Simulation summary

At the vdW-DF-cx level, a neutral Sn vacancy defect (v_{Sn}) in SnGeSb₂Te₅ (Cm) (36-atom supercell) shows a calculated gap between filled and empty levels of 0.000 eV. According to PET-OMat-S (machine-learned potential), PbCoMn (P6₃/mmc) has a formation energy of 0.37 eV per atom. According to HSE06 hybrid DFT, the (110) surface plane of β-GaN (thickness t = 8.0 Å) has an electron affinity of 3.92 eV. In experiments on GaN (wurtzite, P63mc), the electron affinity is 4.1 eV (298 K). At the SevenNet-0+D3(BJ) (machine-learned potential) level, rock-salt RbF (Fm3̄m) shows a formation energy of -2.75 eV per atom. When it is measured, the formation enthalpy is -558 kJ/mol (298 K, thermochemical tables).